Calculated properties

Bi2In2Se3TeS2, sheet by HSE06@PBE -> calculated minimum direct energy gap 2.041 eV
CdZnSi2O6 (R3), +3% uniaxial strain along [1-100], other dimensions held by CHGNet 0.3.0 (machine-learned potential) -> strain energy Es 8.414 meV/atom, stress along the uniaxial loading direction (positive for tension) 8.112 GPa
Ge3Si3N8 (Pm, no. 6), (001)-plane biaxial strain: +1.5% by DFT (PBEsol) -> first-shell Ge bond distance (max.) 1.868 angstrom, out-of-plane strain normal to (001) -1.162 %
MgV3Mn4O12 (R-3, no. 148) by r2SCAN meta-GGA -> net magnetic moment μ 1.1 μB per atom
Pb2SiGe3 (P3m1, no. 156) by DFT (PBE) -> volume per atom 29 Å³/atom
GaSb by PET-OMAD-S (machine-learned potential) -> volume per atom 29 Å³/atom
InAlPAs (P3m1, no. 156), (0001)-plane biaxial strain: +0.5% by r2SCAN meta-GGA -> calculated electronic band gap 1.7 eV
Ge5SiN8 (F-43m, no. 216), (001)-plane biaxial strain: -3% by GLLB-SC -> calculated minimum direct energy gap 3.350 eV
wurtzite MgSe (P63mc) by WC -> volume per atom 26 Å³/atom
HfTi3Si3Ge (Pm) by DFT (PBEsol) -> volume per atom 15 Å³/atom
AuTe2I (Pmma, no. 51), (010)-plane biaxial strain: +1.5% by DFT (PBEsol) -> volume per atom 31 Å³/atom; vs experimental value: unstrained AuTe2I (Pmma): volume = 30.24 Å³/atom (diffraction)
Co2Pt2GeSi3 (Pm, no. 6) by RPBE -> D(E) averaged from about 0.2 eV below to about 0.2 eV above EF 0.288 states/eV per atom